DFT results

We ran PET-OMat-S (machine-learned potential) on L12 TiPt3 (Pm-3m) (+1% biaxial strain in the (110) plane) and found that its energy relative to the unstrained cell is 3.900 meV/atom and its mean in-plane stress, positive in tension is 4.029 GPa.
We ran PBE+U on Na2VFeO4 (C2) and found that its net moment is 0.9 μB/atom.
We ran LDA on TiNbMo2N4 (Cm) (at 3 GPa) and found that its computed band gap is 0.0 eV.
When orthorhombic perovskite SRO (uniaxial [001] strain of -3%, laterally clamped) is calculated with GGA-PBEsol, the density of states within about 0.4 eV of the Fermi level is 0.811 states/eV per atom, the energy relative to the unstrained cell is 10.00 meV/atom and the uniaxial stress, positive in tension is -8.818 GPa.
When Ga2AlN3 (Cm) (under biaxial strain of +1.5% in the (001) plane, other dimensions fixed) is calculated with MACE-MPA-0 (machine-learned potential), the energy relative to the unstrained cell is 6.075 meV/atom and the mean in-plane stress, positive in tension is 5.580 GPa.
When NaLi2CuHfSe4 (P-42m) is calculated with rVV10 (remark: doubtful: it includes the strain energy of another functional's geometry), the energy of formation is -1.0 eV/atom.
We ran r²SCAN on Zn2SeTe (R3m) and found that its volume is 26 Å³/atom.
When Cd4ZnO5 (R-3m) (+1.6% equibiaxial strain in (0001)) is calculated with LDA, the energy relative to the unstrained cell is 4.199 meV/atom and the mean in-plane stress, positive in tension is 3.413 GPa.
We ran r²SCAN on Zr6TiN7 (R-3m) (+0.5% biaxial strain in the (0001) plane) and found that its density of states within about 0.4 eV of the Fermi level is 0.328 states/eV per atom.
When In2GaAlO6 (P-6m2) (-3% equibiaxial strain in (0001)) is calculated with MACE-MPA-0 (machine-learned potential), the energy relative to the unstrained cell is 21.26 meV/atom and the mean in-plane stress, positive in tension is -10.36 GPa.
When VRu5Co4 (P4/mmm) is calculated with PET-OMat-S (machine-learned potential), the volume is 13 Å³/atom.
We ran SevenNet-0 (machine-learned potential) on an ultrathin sheet of NiClI (+1% equibiaxial in-plane strain) and found that its energy relative to the unstrained cell is 1.459 meV/atom and its mean in-plane stress, positive in tension is 0.573 N/m.
When Cu2InAlO4 (C2/m) is calculated with r²SCAN, the energy of formation is -1.8 eV/atom.
When Ag3In3SnSb (Pm) is calculated with revPBE (remark: doubtful: it includes the strain energy of another functional's geometry), the energy of formation is 0.1 eV/atom.
We ran PET-OMat-S (machine-learned potential) on Al3PAsSb (P3m1) and found that its lowest optical phonon at the zone centre (negative if imaginary) is 52.38 cm⁻¹.
When SnSi7 (P-4m2) (on the lattice of GeSi7) is calculated with GGA-PBE, the elastic constant C33 is 153.6 GPa, the elastic constant C44 is 64.25 GPa, the Poisson's ratio (Hill average) is 0.275, the longitudinal speed of sound in a polycrystal is 7.452 km/s, the transverse speed of sound in a polycrystal is 4.154 km/s and the elastic Debye temperature is 500.8 K.
When Bi2YAlO6 (P4/mmm) is calculated with GGA-PBE, the energy of formation is -1.8 eV/atom.
When kyanite (Al2SiO5) (at 1.5 GPa) is calculated with PET-OMAD-S (machine-learned potential), the volume is 9 Å³/atom. In the lab, Al2SiO5 (P-1) at ambient pressure shows a volume of 9.17 Å³/atom (diffraction).
We ran B3PW91 on PbSiBr6 (C2) (on the lattice of PbSiCl6) and found that its computed smallest direct gap is 3.286 eV.
We ran GGA-PBE on Sr2OTe (R-3m) and found that its density is 4.986 g/cm³, its mean distance to the nearest neighbour is 2.888 Å, its lattice constant a is 4.152 Å, its lattice constant c is 21.34 Å and its mean distance from the Sr site to its 3 nearest neighbours is 2.777 Å.
We ran GGA-PBEsol on Ga4AlAs5 (I-4) (-1.6% biaxial strain in the (001) plane) and found that its strain normal to the (001) plane is 1.510 %.
We ran MACE-MPA-0 (machine-learned potential) on ScInO3 (R32) (at 8 GPa) and found that its volume is 12 Å³/atom.
We ran EAM (force field) on NiAg3 (P4/mmm) (-1% uniaxial strain along [110]) and found that its volume is 16 Å³/atom.
When an ultrathin sheet of SrSbSe2F is calculated with vdW-DF-C09, the electron affinity is 4.9 eV.